DFT results

Crystal & Space group & System & Method & Remark & Atomic volume [Å³/atom] & lab value \\
\hline
monoclinic TaNb$_2$CP$_2$ & No. 8 & - & AM05 & - & 14.2 & - \\
orthorhombic Ga$_2$AlNAs$_2$ & No. 44 & - & DFT-PBE & - & 18.9 & - \\
MoSbBr & P-6m2 & - & PBE+D3(BJ) & - & 21.6 & - \\
hexagonal Ti$_3$V$_2$Si$_3$ & No. 193 & under biaxial strain of +3% in the (10-10) plane & DFT-r2SCAN & - & 14.9 & - \\
β-AgI & P63mc & - & DFT (LDA) & - & 32.3 & volume 34.03 Å³/atom (diffraction) \\
monoclinic ScLuAl$_2$Se$_6$ & No. 14 & - & SCAN & - & 23.2 & - \\
Mo6Co6B & Fd-3m & - & DFT-PBE & - & 12.4 & - \\
orthorhombic WTiGe$_2$ & No. 25 & -1.5% axial strain in the [001] direction & DFT-r2SCAN & - & 15.6 & - \\
trigonal In$_2$GaN$_2$As & No. 156 & +1% axial strain in the [0001] direction & DFT-PBE & - & 18.4 & - \\
tetragonal PbSn$_4$Se$_5$ & No. 139 & +0.75% axial strain in the [100] direction & PET-OMAD-S (machine-learned potential) & - & 26.8 & - \\
In2NAs & P3m1 & -1% biaxial strain in the (0001) plane & DFT-PBEsol & - & 21.0 & - \\
monoclinic GaAl$_5$P$_3$As$_3$ & No. 8 & - & DFT-PBE & - & 22.2 & - \\
monoclinic RbAgAu$_6$S$_4$ & No. 8 & +2% axial strain in the [010] direction & DFT-PBE & - & 28.2 & - \\
tetragonal IrRhAl$_2$ & No. 123 & under biaxial strain of +1% in the (001) plane & revTPSS & - & 13.4 & - \\
rhombohedral NbMoCSi & No. 160 & - & PET-MAD-S 1.6 (machine-learned potential) & - & 13.5 & - \\
trigonal NaFe$_2$O$_3$ & No. 164 & +0.75% axial strain in the [1-100] direction & MACE-MPA-0 (machine-learned potential) & not the ground state & 11.2 & unstrained NaFe2O3 (P-3m1): volume 10.42 Å³/atom (diffraction) \\